DFT results

Sc2Mn4SiGeC2 (Amm2) by PBEsol -> cell volume per atom 12.5 A^3/atom
InAlPSb (P2221, no. 17) by optPBE-vdW -> cell volume per atom 28.2 A^3/atom
CuScF4 (P-43m, no. 215), at 4 GPa by r²SCAN (remark: doubtful) -> cell volume per atom 14.9 A^3/atom
LiNi5 (R32, no. 155), spins ferromagnetic by PBEsol -> net spin moment 0.44 μB per atom
NiPdAu7 (P-31m, no. 162) by r²SCAN -> ΔEf 0.02 eV per atom
TaCoGe (F-43m, no. 216) by MACE-MPA-0 (machine-learned potential) -> cell volume per atom 15.6 A^3/atom
Sr2YTaO6 (P21/c, no. 14), at 8 GPa by r²SCAN -> cell volume per atom 13.5 A^3/atom; vs measured: Sr2YTaO6 (P21/c) at ambient pressure: volume 14.04 Å³/atom (293 K, diffraction)
Sr2Mn4PbSi3 (Amm2, no. 38) by HSE06 -> average DOS within approximately ±0.2 eV of the Fermi level 0.315 states/eV per atom, spin polarization near the Fermi level 10.61 %, maximum spin magnetic moment on a single atom 3.811 μ_B
CdZn5Se4Te2 (P31m, no. 157) by PBEsol0 -> calculated VBM–CBM gap 2.34 eV
RbLi2BrCl2 (Immm), +1.6% uniaxial strain along [010] by LDA (remark: doubtful) -> directionally averaged hole effective mass (harmonic mean) 1.212 m0
Nb2RuCu3 (P63/mmc, no. 194) by PBEsol -> cell volume per atom 13.8 A^3/atom
C6H16O14 (P-1) by r2SCAN+D3(BJ) -> calculated VBM–CBM gap 5.62 eV
Ba3Mg2Cu2As4 (P-3m1, no. 164) by r²SCAN -> directionally averaged hole effective mass (harmonic mean) 0.169 m0, modulus of rigidity (Hill average) 37.12 GPa, isotropic Young's modulus in the Voigt–Reuss–Hill (VRH) scheme 90.56 GPa, single-crystal elastic constant C11 106.2 GPa, single-crystal elastic constant C12 31.16 GPa
Mg6GeO8 (Fm-3m, no. 225), +1.6% biaxial strain in the (001) plane by HSE06+BSE -> n_BSE(589 nm) 1.827
Co2NiCu2 (C2/m, no. 12) by EAM (force field) -> wavenumber of the lowest-lying optical phonon at the Brillouin zone centre (negative if imaginary) 136.9 cm^-1
Cu6CAs2 (P-31m, no. 162), at 10 GPa by PBEsol -> cell parameter a 4.578 angstrom, cell length c 6.106 angstrom, crystallographic density Dx 8.138 g cm⁻³, average distance from each atom to its closest neighbor 2.045 angstrom, mean distance between the Cu site and its first-shell neighbors 1.915 angstrom
YInHf2O7 (Imma, no. 74) by r²SCAN -> modulus of rigidity (Hill average) 87.30 GPa, isotropic Young's modulus in the Voigt–Reuss–Hill (VRH) scheme 225.2 GPa, VRH Poisson's ratio 0.290, aggregate compressional wave velocity VP 6.088 km/s, polycrystalline shear wave velocity 3.313 km/s
VCrPt6 (P4/mmm) by PBEsol -> average DOS within approximately ±0.2 eV of the Fermi level 1.011 states/eV per atom, spin polarization near the Fermi level 58.77 %, maximum spin magnetic moment on a single atom 2.924 μ_B, K_MCA (> 0 for an easy axis) -0.317 MJ/m³, M_orb for the most magnetic atomic species 0.100 μ_B
HfZrMo4O16 (C2), +1% biaxial strain in the (001) plane by r²SCAN (remark: doubtful) -> directionally averaged hole effective mass (harmonic mean) 2.103 m0
O (P42/mnm, no. 136) by Hartree-Fock -> net spin moment 1.00 μB per atom
Li2InGaSe2Te2 (C2, no. 5) by LDA -> calculated direct gap Eg,dir 1.601 eV
CrSCl (P3m1) by rev-vdW-DF2+SOC -> maximum spin magnetic moment on a single atom 2.913 μ_B, maximum absolute local orbital moment 0.018 μ_B
Zr4AlCdC2 (P-6m2, no. 187) by PET-MAD-S 1.6 (machine-learned potential) -> cell volume per atom 17.9 A^3/atom
SrPbSnO4 (Cmcm, no. 63) by evGW0@PBEsol -> calculated VBM–CBM gap 3.81 eV
VW7 (P4/mmm, no. 123) by HSE06 -> average DOS within approximately ±0.2 eV of the Fermi level 0.301 states/eV per atom, modulus of rigidity (Hill average) 151.9 GPa, isotropic Young's modulus in the Voigt–Reuss–Hill (VRH) scheme 392.7 GPa, single-crystal elastic constant C11 517.5 GPa, single-crystal elastic constant C12 239.2 GPa, single-crystal elastic constant C13 189.9 GPa
Ba5Bi2OSe (P4/mmm, no. 123) by MACE-MPA-0 (machine-learned potential) -> wavenumber of the lowest-lying optical phonon at the Brillouin zone centre (negative if imaginary) -43.09 cm^-1
TiFe4Ir (F-43m, no. 216), +2.4% uniaxial strain along [001], other dimensions held by rVV10 -> strain energy per atom 6.363 meV atom⁻¹, σ (uniaxial, tension positive) 6.377 GPa
Ta3ReS8 (P-6m2, no. 187), +1.5% biaxial strain in the (0001) plane by r2SCAN+D3(BJ) -> average DOS within approximately ±0.4 eV of the Fermi level 0.579 states/eV per atom, strain energy per atom 7.132 meV atom⁻¹, mean in-plane normal stress in the tension-positive convention 4.045 GPa
KCaBi (P4/nmm, no. 129) by PBEsol (remark: without LO-TO splitting) -> highest optical phonon frequency at Γ 190 cm^-1
PbBiSbB2O7 (R3, no. 146), on the lattice of BaBiSbB2O7 by HSE06 -> average electron effective mass 0.60 m0
RuO4 (C2/c, no. 15), +2% biaxial strain in the (001) plane by rev-vdW-DF2 -> cell volume per atom 15.8 A^3/atom
WMoGeSi3 (P4mm, no. 99), +0.75% biaxial strain in the (001) plane by PBEsol -> cell volume per atom 13.9 A^3/atom